| formula | space group | theory | remark | E<sub>form</sub> [eV atom⁻¹] | lab value |
|---|---|---|---|---|---|
| Ta<sub>2</sub>ZrN<sub>3</sub> | P-62m, hexagonal | PBE+rVV10L | doubtful: it includes the strain energy of another functional's geometry | -1.36 | - |
| Cd2SSe | P3m1 | DFT-PBE | - | -0.64 | - |
| YNbO<sub>4</sub> | P-4m2, tetragonal | MS2 | doubtful: it includes the strain energy of another functional's geometry | -3.05 | - |
| Bi<sub>3</sub>InGa<sub>2</sub>N<sub>6</sub> | P3m1, trigonal | PET-OMAD-S (machine-learned potential) | - | 0.27 | - |
| Ge<sub>3</sub>N<sub>4</sub> | I-43d, cubic | DFT (LDA) | doubtful: it includes the strain energy of another functional's geometry | -0.32 | Ge3N4 (phase not stated): formation enthalpy = -15.1 kcal/mol (298 K) |
| Y<sub>2</sub>Co<sub>3</sub>Ga<sub>9</sub> | Cmcm, orthorhombic | DFT-PBE | - | -0.48 | - |
| PdCo<sub>2</sub>Ni | P2<sub>1</sub>/m, monoclinic | DFT-r2SCAN | doubtful: it includes the strain energy of another functional's geometry | 0.03 | - |
| Mo<sub>2</sub>RhPt | P3m1, trigonal | DFT-PBEsol | - | 0.01 | - |
| LaNiZnSi | Cmmm, orthorhombic | SevenNet-0 (machine-learned potential) | - | -0.60 | - |
| RuFe2Pt | P4/mmm | DFT-r2SCAN | doubtful: it includes the strain energy of another functional's geometry | -0.09 | - |
| MnP-type PtSi | - | DFT-PBEsol | - | -0.74 | formation enthalpy = -120 kJ/mol (298.15 K) |
| zinc blende SiSn | - | SCAN | doubtful: it includes the strain energy of another functional's geometry | 0.18 | - |
| AgGaAsCl | I2<sub>1</sub>2<sub>1</sub>2<sub>1</sub>, orthorhombic | DFT-PBE | - | -0.31 | - |
| Tb<sub>2</sub>CoAl | P6<sub>3</sub>cm, hexagonal | DFT-PBE | - | -0.31 | - |
| Sc2GaN3 | I4/mmm | DFT-PBEsol | - | -1.40 | - |
| MnCo<sub>2</sub> | P-3m1, trigonal | PET-OMat-S (machine-learned potential) | - | 0.07 | - |